{"formula": "Ti3Ru", "sg": "Immm, orthorhombic", "case": "biaxially strained by -2% in the (001) plane", "xc": "DFT-PBEsol", "average volume per atom [Å³ per atom]": 14.8}
{"formula": "LaPtSi", "sg": "I41md, tetragonal", "case": "biaxially strained by -1.5% in the (001) plane", "xc": "PET-OMat-S (machine-learned potential)", "remark": "without LO-TO splitting", "maximum zone-center phonon frequency (no LO-TO splitting) [cm⁻¹]": 318}
{"formula": "ordered Si0.5Ge0.25Sn0.25", "sg": "R-3m, rhombohedral", "xc": "DFT-HSE06", "lowest q = 0 optical phonon frequency ν_opt (minus sign if imaginary) [cm⁻¹]": 55.99}
{"formula": "Fe2CrCSn", "sg": "P4/mmm, tetragonal", "case": "uniaxial strain ∥ [001]: +1.5%", "xc": "mBEEF", "magnetic moment per atom [μB/atom]": 1.33}
{"formula": "BaSrPdAg", "sg": "Amm2, orthorhombic", "xc": "DFT-HSE06", "remark": "without LO-TO splitting", "maximum zone-center phonon frequency (no LO-TO splitting) [cm⁻¹]": 120}
{"formula": "ordered Si0.4Ge0.6", "sg": "R3m, rhombohedral", "xc": "DFT-r2SCAN", "theoretical smallest direct gap [eV]": 1.029}
{"formula": "Cs3KGaI5", "sg": "P1, triclinic", "xc": "DFT-PBEsol", "theoretical band gap E_g [eV]": 3.19}
{"formula": "Cs2NaTaTe3Se", "sg": "Cm, monoclinic", "xc": "DFT-r2SCAN", "average nearest-neighbor distance for selenium atoms [angstrom]": 2.383, "average nearest-neighbor distance for tellurium atoms [angstrom]": 2.633}
{"formula": "InGa3AsBi3", "sg": "Amm2, orthorhombic", "xc": "DFT-PBEsol", "E_form [eV per atom]": 0.00}
{"formula": "Ni2AgAl3", "sg": "Cmmm", "xc": "r2SCAN+rVV10", "theoretical band gap E_g [eV]": 0.00}
{"formula": "BaZnAuGa2", "sg": "Imm2, orthorhombic", "xc": "DFT-r2SCAN", "e-ph coupling constant": 0.626, "electronic MFP λ_e (T = 300 K) [nm]": 5.813}
{"formula": "InBiS", "sg": "C2/m, monoclinic", "xc": "DD-r2SCANH", "theoretical band gap E_g [eV]": 1.18}
{"formula": "ZrMo4VN6", "sg": "R3, rhombohedral", "case": "using the ZrNb4VN6 cell parameters", "xc": "DFT-HSE06", "density of electronic states g(E) within roughly 0.4 eV on either side of the Fermi level [states/eV per atom]": 0.479}
{"formula": "Li2Tl2STe3", "sg": "C2", "case": "+1% biaxial strain in the (001) plane", "xc": "DFT-PBEsol", "theoretical smallest direct gap [eV]": 0.595}
{"formula": "BaSrAuP", "sg": "F-43m, cubic", "xc": "PBEsol+D3(BJ)", "CBM effective mass [m_e]": 0.11}
{"formula": "F", "sg": "R-3m, rhombohedral", "case": "pressurized to 4.5 GPa", "xc": "HSE06+D3", "theoretical band gap E_g [eV]": 5.52}
{"formula": "BeZn2SeTe2", "sg": "P63mc", "xc": "DFT-PBEsol", "lowest q = 0 optical phonon frequency ν_opt (minus sign if imaginary) [cm⁻¹]": 29.00}
{"formula": "bismuthinite (Bi2S3)", "sg": "Pnma", "case": "+1.5% biaxial strain in the (100) plane", "xc": "GW (G0W0 from r2SCAN)", "theoretical band gap E_g [eV]": 1.87, "experimental value": "unstrained Bi2S3 (Pnma): band gap = 1.3 eV (direct)"}
{"formula": "SrAgSi3", "sg": "I4mm, tetragonal", "case": "+2.4% equibiaxial strain in (110), other strain components zero", "xc": "DFT-PBEsol", "remark": "without LO-TO splitting", "maximum zone-center phonon frequency (no LO-TO splitting) [cm⁻¹]": 331}
{"formula": "Nb5Ag", "sg": "Cmmm", "case": "-3% uniaxial strain along [100]", "xc": "DFT-PBEsol", "remark": "without LO-TO splitting", "maximum zone-center phonon frequency (no LO-TO splitting) [cm⁻¹]": 238}
{"formula": "Ag2Al2STeSe2", "sg": "C2", "case": "+1% biaxial strain in the (001) plane, other dimensions held", "xc": "DFT-PBEsol", "remark": "without LO-TO splitting", "maximum zone-center phonon frequency (no LO-TO splitting) [cm⁻¹]": 391}
{"formula": "RbGaH4", "sg": "F-43m, cubic", "xc": "vdW-DF-cx", "theoretical smallest direct gap [eV]": 5.104}
{"formula": "Ni2CoGa", "sg": "F-43m, cubic", "xc": "DFT (LDA)", "density of electronic states g(E) within roughly 0.2 eV on either side of the Fermi level [states/eV per atom]": 1.495, "⟨v_F⟩ [10⁵ m/s]": 1.584, "spin polarization around the Fermi energy [%]": -62.75, "largest atomic spin magnetic moment [μ_B]": 1.056}
{"formula": "2H-MoTe2", "xc": "r2SCAN+rVV10", "average volume per atom [Å³ per atom]": 25.8, "experimental value": "volume = 24.96 Å³/atom (diffraction)"}
{"formula": "Ag2LiRhH6", "sg": "Fm-3m", "xc": "DFT (LDA)", "harmonic average of the effective mass of holes over crystal directions [m_e]": 0.952, "modulus of rigidity (Hill average) [GPa]": 12.27, "polycrystalline Young's modulus (Hill) [GPa]": 35.20, "elastic modulus C11 [GPa]": 122.0, "elastic modulus C12 [GPa]": 73.83, "elastic modulus C44 [GPa]": 7.53}
{"formula": "TeSe2", "sg": "C2", "case": "-1.6% uniaxial strain along [010]", "xc": "HSE06+D3", "theoretical smallest direct gap [eV]": 1.768}
{"formula": "ordered Sc0.6Al0.4N", "sg": "R-3m, rhombohedral", "case": "biaxially strained by +1% in the (0001) plane", "xc": "DFT-HSE06", "theoretical band gap E_g [eV]": 1.56}
{"formula": "La2ScSbTe6", "sg": "Cm, monoclinic", "xc": "rVV10", "lowest q = 0 optical phonon frequency ν_opt (minus sign if imaginary) [cm⁻¹]": 34.91}
{"formula": "SrCa5P3At3", "sg": "Cm, monoclinic", "case": "pressurized to 6 GPa", "xc": "DFT-r2SCAN", "theoretical smallest direct gap [eV]": 2.001}
{"formula": "CoNi2Ga3", "sg": "P4/mmm, tetragonal", "case": "pressurized to 6 GPa", "xc": "DFT-HSE06", "remark": "without LO-TO splitting", "maximum zone-center phonon frequency (no LO-TO splitting) [cm⁻¹]": 252}
{"formula": "tetragonal BaTiO3", "sg": "P4mm", "xc": "DFT-r2SCAN", "theoretical band gap E_g [eV]": 2.23, "experimental value": "band gap = 3.25 eV"}
{"formula": "Ba2CrNbS6", "sg": "Fm-3m", "xc": "DFT-HSE06", "remark": "not the ground state", "largest atomic spin magnetic moment [μ_B]": 2.846}